Computed values

r²SCAN run on CuZnV2O7 (C2, No. 5), for T = 300 K finished: phonon frequency at 50% of cumulative κ_lat (grain size 100 nm) = 50 cm-1, phonon frequency at 90% of cumulative κ_lat (grain size 100 nm) = 267 cm-1
r2SCAN and HSE06 run on Mn(BH4)2 (P-4n2, No. 118) finished: largest longitudinal component of the piezoelectric stress tensor in any direction = 0.02 C m⁻², hydrostatic piezoelectric strain coefficient (magnitude) = 0.0 pC/N, (k_t²)_max = 0.0 %, highest electromechanical coupling k² in the thickness-shear mode = 0.1 %, highest transverse thin-film piezoelectric coefficient e31,f = 0.03 C m⁻², maximum energy harvesting figure of merit = 0.03 GPa
HSE06 run on NH4Al(CO3)(OH)2 (Pnma) finished: optical dielectric constant = 2.42, refractive index n = 1.55, linear birefringence = 0.129, reflectivity below the band gap = 0.047, electronic polarizability = 8.39 Å³ per formula unit
r²SCAN run on Sr3AlO4F (I4/mcm) finished: frequency ω of the strongest infrared-active mode = 708 cm-1, integrated molar absorption coefficient of the strongest IR band = 1151 km/mol, total infrared intensity = 4835 km/mol, highest longitudinal-optic (LO) polar mode frequency = 824 cm-1
r2SCAN+U run on Mg14ZnFeO16 (Pmmm, No. 47) finished: average phonon frequency of the Mg atoms = 345 cm-1, average phonon frequency of the Zn atoms = 190 cm-1, average phonon frequency of the Fe atoms = 228 cm-1, average phonon frequency of the O atoms = 438 cm-1
r²SCAN run on CsRb2SiF7 (P4/mbm, No. 127) finished: electron polaron coupling constant α = 5.02, electron-polaron binding energy Eb = 169 meV, polaron effective mass m*p (electron) = 1.9 m_0, average longitudinal optical (LO) phonon energy = 31 meV
r2SCAN+rVV10 run on CsYbS2 (R-3m, No. 166), for T = 300 K finished: median mean free path of heat-carrying phonons = 32 nm, median vg (heat carriers) = 1.6 km s⁻¹, median lifetime of heat-carrying phonons = 18 ps
HSE06 + SOC run on Bi2Se3 (C2/m, No. 12) finished: intrinsic Seebeck coefficient at 300 K with DOS scattering = -853 μV K⁻¹, intrinsic Seebeck coefficient at 600 K with DOS scattering = -470 μV K⁻¹, intrinsic Seebeck coefficient at 900 K with DOS scattering = -326 μV K⁻¹
r2SCAN + SOC run on Ga2SiS (I-42d, No. 122), holes in the valence band finished: Seebeck coefficient at 600 K and a carrier concentration of 1e+18 cm⁻³ = 730 μV K⁻¹, Seebeck coefficient at 600 K and a carrier concentration of 1e+19 cm⁻³ = 532 μV K⁻¹, Seebeck coefficient at 600 K and a carrier concentration of 1e+20 cm⁻³ = 334 μV K⁻¹, Seebeck coefficient at 600 K and a carrier concentration of 1e+21 cm⁻³ = 146 μV K⁻¹
r²SCAN run on defect chalcopyrite CdGa2Te4 finished: NLO coefficient d_powder = 80.5 pm/V, maximum SHG coefficient d for parallel pump and harmonic polarizations = 110 pm/V, Miller's delta = 0.177 pm/V
r2SCAN + SOC run on CdBe4Te5 (I-4m2, No. 119), holes in the valence band finished: Seebeck coefficient at 300 K and a carrier concentration of 1e+18 cm⁻³ = 392 μV K⁻¹, Seebeck coefficient at 300 K and a carrier concentration of 1e+19 cm⁻³ = 218 μV K⁻¹, Seebeck coefficient at 300 K and a carrier concentration of 1e+20 cm⁻³ = 111 μV K⁻¹, Seebeck coefficient at 300 K and a carrier concentration of 1e+21 cm⁻³ = 35 μV K⁻¹
HSE06 + SOC run on Ag2BeGeSe4 (I-4, No. 82) finished: Seebeck coefficient along a at zero doping and T = 900 K = -610 μV K⁻¹, thermoelectric power of the undoped crystal parallel to the c axis at 900 K = -627 μV K⁻¹
r2SCAN+rVV10 run on InSbS (Cm, No. 8), for T = 600 K finished: phonon frequency at 50% of cumulative κ_lat (grain size 100 nm) = 40 cm-1, phonon frequency at 90% of cumulative κ_lat (grain size 100 nm) = 80 cm-1
r2SCAN+rVV10 run on CsEuAsS3 (P21/c, No. 14), for T = 300 K finished: phonon frequency at 50% of cumulative κ_lat (grain size 100 nm) = 28 cm-1, phonon frequency at 90% of cumulative κ_lat (grain size 100 nm) = 88 cm-1
r2SCAN + SOC run on BaTaO2N (P4/mmm, No. 123), CB electrons (remark: The undoped crystal's own electrons and holes change the coefficient by 10 μV/K or more up to 10¹⁹ per cm³ at 900 K, and the second set's often at heavier doping and lower temperature too. Those values hang on the gap, and on giving electrons and holes the same relaxation time. r2SCAN usually makes a gap too narrow. HSE06 gives these bands a gap of 1.43 eV) finished: Seebeck coefficient at 600 K and a carrier concentration of 1e+18 cm⁻³ = -531 μV K⁻¹, Seebeck coefficient at 600 K and a carrier concentration of 1e+19 cm⁻³ = -346 μV K⁻¹, Seebeck coefficient at 600 K and a carrier concentration of 1e+20 cm⁻³ = -187 μV K⁻¹, Seebeck coefficient at 600 K and a carrier concentration of 1e+21 cm⁻³ = -80 μV K⁻¹
HSE06 + SOC run on CdZnSeS (R3m, No. 160), holes in the valence band finished: peak τ-scaled power factor σS²/τ at 300 K = 4.3 ×10¹⁰ W/(m K² s), peak τ-scaled power factor σS²/τ at 600 K = 16 ×10¹⁰ W/(m K² s), peak τ-scaled power factor σS²/τ at 900 K = 31 ×10¹⁰ W/(m K² s)
r2SCAN + SOC run on MgSiAsP (Cc, No. 9), holes in the valence band finished: Seebeck coefficient at 900 K and a carrier concentration of 1e+18 cm⁻³ = 730 μV K⁻¹, Seebeck coefficient at 900 K and a carrier concentration of 1e+19 cm⁻³ = 532 μV K⁻¹, Seebeck coefficient at 900 K and a carrier concentration of 1e+20 cm⁻³ = 342 μV K⁻¹, Seebeck coefficient at 900 K and a carrier concentration of 1e+21 cm⁻³ = 169 μV K⁻¹
r²SCAN run on SrHo2S4 (Pnma), at 600 K finished: cubic anharmonic force as a percentage of the harmonic force at classical thermal displacements = 25, percent of heat-carrying phonon scattering due to four-phonon processes = 13, off-diagonal contribution to lattice thermal conductivity in percent = 18
r2SCAN+rVV10 and r2SCAN run on Mg5TeSe4 (I-4m2, No. 119) finished: highest electromechanical coupling k² in the thickness-shear mode = 3.5 %, highest transverse thin-film piezoelectric coefficient e31,f = 0.24 C m⁻², maximum energy harvesting figure of merit = 0.9 GPa
r²SCAN run on YScO3 (P63cm, No. 185), for T = 300 K finished: a-axis lattice thermal conductivity of a single 100 nm grain = 7.0 W/(m·K), intragrain lattice thermal conductivity along b for a grain size of 100 nm = 7.0 W/(m·K), intragranular κ_lat along the c axis (grain size 100 nm) = 5.6 W/(m·K)
r²SCAN run on HoOCl (P4/nmm, No. 129), for T = 600 K finished: κph ∥ a = 3.5 W/(m·K), LTC along the b-axis = 3.5 W/(m·K), lattice thermal conductivity κl in the c direction = 0.74 W/(m·K)
r²SCAN run on CuBS2 (P21) (remark: signs depend on the cell's orientation) finished: e14 = 0.20 C m⁻², e16 = -0.11 C m⁻², e21 = 0.10 C m⁻², e22 = -0.29 C m⁻², e23 = -0.75 C m⁻², e25 = 0.34 C m⁻²
r²SCAN run on LaRh3B2 (P6/mmm, No. 191) finished: upper limit of the phonon spectrum = 614 cm-1, average phonon frequency = 235 cm-1, Debye characteristic temperature from the first moment of the phonon spectrum = 451 K, maximum phonon gap width Δω_max = 0 cm-1, phonon zero-point energy EZP = 43.7 meV per atom, constant-volume specific heat capacity at 298 K = 0.279 kJ/(kg K); vs observed: Debye temperature 518 K (hexagonal kagome-layered structure, calorimetric, heat capacity)
r²SCAN run on Ba3SrBiO6 (R-3, No. 148) finished: electron polaron coupling constant α = 3.55, electron-polaron binding energy Eb = 179 meV, polaron effective mass m*p (electron) = 2.6 m_0, Fröhlich polaron coupling constant for holes = 6.42, average longitudinal optical (LO) phonon energy = 48 meV